Computed values

Formula	Symmetry	Case	Method	Remark	Result	experiment
CsBaCrO₃	Cmce	-	PBE+U	-	a-axis lattice constant 6.047 Å; b-axis length 12.02 Å; unit-cell parameter c 13.30 Å	-
FeCoB	Cm	-	MACE-MPA-0 (machine-learned potential)	without LO-TO splitting	highest Γ-point phonon frequency 536 cm⁻¹	-
ordered InP₀.₇₅As₀.₂₅	R3̄m	-	PBEsol	-	E_f -0.03 eV atom⁻¹	-
GeZrO₄	Cmmm	-	SevenNet-l3i5 (machine-learned potential)	-	E_f -2.38 eV atom⁻¹	-
2H-tungsten diselenide	-	-0.5% equibiaxial strain in (0001)	r2SCAN	-	calculated electronic band gap 0.99 eV	unstrained WSe2 (2H, P63/mmc): band gap 1.2 eV (bulk, indirect)
Co3Pd	R-3m	-	PBEsol	-	atomic volume 11.6 Å^3/atom	-
ZrMoN₂	R3̄m	-	SCAN	-	mean density of states in a window of roughly ±0.2 eV centred on EF 0.493 states/eV per atom; average electron speed at the Fermi level 4.963 10⁵ m/s	-
gallium(II) telluride (GaTe)	P6₃mc	-	PBE+D4	doubtful: it includes the strain energy of another functional's geometry	E_f -0.31 eV atom⁻¹	GaTe (C2/m): formation enthalpy -78.8 kJ/mol (298 K, calorimetry)
hexagonal close-packed nickel	-	-	PBEsol	-	ρ 9.353 g/cc; mean NN distance 2.449 Å; a-axis lattice constant 2.449 Å; unit-cell parameter c 4.014 Å; minimum distance from Ni to any other atom 2.449 Å	a = 2.495, c = 4.088 Å (α, hcp, 298 K); Ni (Fm-3m): density 8.9 g/cm³ (fibre)
NiMn	P4/mmm	-	LDA	-	total magnetic moment per atom 0.00 Bohr magnetons per atom	-
Zr₂Mo₃Co	P6₃/mmc	-	PBE	-	a-axis lattice constant 5.210 Å; unit-cell parameter c 8.784 Å	-
niobium phosphide (NbP)	I4₁md	(100) biaxial strain, ε∥ = +1.5%, ε⊥ = 0	PBE	-	lowest optical-branch frequency at the BZ center (negative for an imaginary mode) 172.6 cm⁻¹	-
CuCd	Pm3̄m	cell parameters taken from CuZn	PBEsol	-	mean NN distance 2.514 Å; Cd-site bond length averaged over the 8 nearest neighbours 2.514 Å	-
hafnium orthosilicate (HfSiO₄)	F4̄3m	-	PET-OMat-S (machine-learned potential)	-	atomic volume 23.3 Å^3/atom	HfSiO4 (I41/amd): volume 10.73 Å³/atom (diffraction)
ordered W₀.₅Mo₀.₅Se₂	-	isolated sheet	r2SCAN	-	calculated lowest direct band-gap energy E_dir 1.561 eV	-
ordered Au₃Sn₀.₅Ge₀.₅	Pmm2	-2.4% equibiaxial strain in (001)	PBEsol	-	longest Sn bond length in the first coordination shell 3.007 Å; lattice strain Δd/d0 of the (001) planes 3.754 %	-
NaCdSb	Pnma	+1.6% equibiaxial strain in (001)	MACE-MPA-0 (machine-learned potential)	without LO-TO splitting	highest Γ-point phonon frequency 136 cm⁻¹	-
lutetium trifluoride (LuF₃)	P3̄m1	(0001) biaxial strain, ε∥ = +2.4%, ε⊥ = 0	PBE	-	static dielectric constant ε0 16.3	unstrained LuF3 (Pnma): static permittivity 16.11 (along c, 295 K, polarized infrared reflectance)
KLaTi₂O₆	P4/mmm	+1.2% [100]/[001] shear strain	PBEsol	-	calculated lowest direct band-gap energy E_dir 2.010 eV	-
Ti3Se4	C2/m	+3% shear strain between [001] and [010]	r2SCAN	-	mean density of states in a window of roughly ±0.2 eV centred on EF 0.567 states/eV per atom; spin polarization near EF 46.03 %; largest atomic spin magnetic moment 1.178 μ_B; energy relative to the unstrained structure 2.490 meV per atom; shear stress component 1.311 GPa	-
Sr2ScNbO6	I4/m	+3% uniaxial strain along [100]	LAK	-	atomic volume 13.6 Å^3/atom	-
GeO2	C2221	+2% biaxial strain in the (001) plane	PBEsol	-	longest O bond length in the first coordination shell 1.756 Å; lattice strain Δd/d0 of the (001) planes -0.482 %	-
InGa₃N₃As	P3m1	-	PBE	-	mean density of states in a window of roughly ±0.2 eV centred on EF 0.120 states/eV per atom	-
CrTeO₆	P4mm	-	WC	doubtful	mean density of states in a window of roughly ±0.2 eV centred on EF 0.126 states/eV per atom	-